DFT results

When hexagonal RbI (P6<sub>3</sub>/mmc) is calculated with PET-OMAD-S (machine-learned potential) (remark: without LO-TO splitting), the highest Γ-point phonon frequency is 87 cm-1. In experiments on RbI (Fm-3m), the highest zone-centre phonon is 76 cm⁻¹ (film, far-infrared transmission).